DFT results

CuAl2-type NiTa₂ in I4/mcm, tetragonal | TPSS (remark: doubtful: it includes the strain energy of another functional's geometry) | formation energy per atom -0.23 eV per atom
NbAs in P6̄m2, hexagonal | DFT-PBE | density of states within about 0.2 eV of the Fermi energy 0.211 states/eV per atom | isotropic shear modulus μ (Hill approximation) 98.06 GPa | E_Hill 244.2 GPa | elastic stiffness coefficient c11 224.2 GPa | elastic stiffness coefficient c12 91.37 GPa | elastic stiffness coefficient c13 131.0 GPa
rock-salt NaF in Fm-3m | HSE03 | theoretical energy gap 8.62 eV; vs measured: band gap 11.5 eV
MoSeTe, 2D form, +3% in-plane biaxial strain | SevenNet-0 (machine-learned potential) (remark: without LO-TO splitting) | maximum zone-center phonon frequency (no LO-TO splitting) 265 cm^-1